1. (1 0 1) Mg4SnSb surface [No. 123], d_slab = 11.8 Å: PBEsol E_surf 0.51 J m-2
2. (1 0 0) Pb2OF2 surface [No. 137], d_slab = 8.2 Å: SevenNet-0 (machine-learned potential) E_surf 0.23 J m-2
3. LiO3 [Imm2], (100) surface, 5.4 Å film: HSE06 (remark: doubtful: it includes the strain energy of another functional's geometry) E_surf 0.09 J m-2
4. Ti2Cr2C3N [R-3m], (11-20) surface, 7.3 Å film: r2SCAN+rVV10 E_surf 3.20 J m-2
5. (0 0 1) fcc platinum surface, d_slab = 9.8 Å: EAM (force field) E_surf 1.74 J m-2; vs measured: Pt (Fm-3m): mean surface energy 2.49 J/m² (by extrapolating the liquid's surface tension to 0 K)
6. (1 0 0) RbBaBr3 surface [No. 59], d_slab = 12.2 Å: HSE12s (remark: doubtful: it includes the strain energy of another functional's geometry) E_surf 0.20 J m-2
7. (1 0 1) lanthanum orthotantalate surface [No. 88], d_slab = 4.9 Å: HSE06 (remark: doubtful: it includes the strain energy of another functional's geometry) E_surf 0.80 J m-2
8. (1 0 1) Hf4CuGa surface [No. 124], d_slab = 4.0 Å: r2SCAN+SOC (remark: doubtful: it includes the strain energy of another functional's geometry) E_surf 1.95 J m-2
9. (0 0 1) barium titanium oxide surface [No. 11], d_slab = 12.6 Å: r2SCAN+rVV10+SOC (remark: doubtful: it includes the strain energy of another functional's geometry) E_surf 0.47 J m-2
10. (0 0 1) lithium cadmium borate surface [No. 2], d_slab = 5.5 Å: rVV10 (remark: doubtful: it includes the strain energy of another functional's geometry) E_surf 0.49 J m-2
11. Heusler ZrNi2Ga [Fm-3m], (110) surface, 6.4 Å film: LDA (VWN) (remark: doubtful: it includes the strain energy of another functional's geometry) E_surf 1.90 J m-2
12. (0 0 1) Ag2Te3 surface [No. 71], d_slab = 9.9 Å: PET-MAD-S 1.6 (machine-learned potential) E_surf 0.10 J m-2
13. (11-20) Nb4AlC2P surface [No. 187], d_slab = 7.9 Å: SevenNet-0 (machine-learned potential) E_surf 2.19 J m-2
14. AgBO2 [I-42d], (110) surface, 11.5 Å film: LDA (remark: doubtful: it includes the strain energy of another functional's geometry) E_surf 0.78 J m-2
15. (1 1 0) Ta3Mo3C4 surface [No. 99], d_slab = 4.4 Å: HSE06 (remark: doubtful: it includes the strain energy of another functional's geometry) E_surf 1.80 J m-2
16. (11-20) PtNi3Cu2Al4 surface [No. 156], d_slab = 6.0 Å: PET-OMat-S (machine-learned potential) E_surf 1.45 J m-2
17. CaHg2 [P6/mmm], (11-20) surface, 9.8 Å film: r²SCAN E_surf 0.80 J m-2
18. TiWO5 [Cm], (010) surface, 3.8 Å film: r²SCAN E_surf 0.56 J m-2
19. (1 1 0) MoRh3Zn2 surface [No. 123], d_slab = 4.0 Å: optB88-vdW (remark: doubtful: it includes the strain energy of another functional's geometry) E_surf 2.35 J m-2
20. (11-20) ZrHgS2 surface [No. 166], d_slab = 3.6 Å: r²SCAN E_surf 0.45 J m-2
21. (1 1 0) Ti2CrRh surface [No. 123], d_slab = 6.4 Å: r²SCAN E_surf 2.12 J m-2
22. Hf4MoPd3 [P4/mmm], (110) surface, 4.6 Å film: HSE06 (remark: doubtful: it includes the strain energy of another functional's geometry) E_surf 1.75 J m-2
23. (0 0 1) ZrTiN surface [No. 12], d_slab = 4.9 Å: r2SCAN+SOC (remark: doubtful: it includes the strain energy of another functional's geometry) E_surf 1.87 J m-2
24. Ca2Mg3Ir [P63/mmc], (10-10) surface, 5.1 Å film: PET-OMat-S (machine-learned potential) E_surf 0.59 J m-2